Computed values

As measured, GeS (Pnma) has a volume of 20.48 Å³/atom (diffraction). At the PBE+D3 level, orthorhombic germanium monosulfide (remark: D3 may have made this false) shows an average volume per atom of 21 A^3/atom. In experiments on Li(H2SeO3)(HSeO3) (Pc), the volume is 10.77 Å³/atom (diffraction). At the r2SCANh level, monoclinic lithium trihydrogen selenite (space group Pc) shows an average volume per atom of 11 A^3/atom.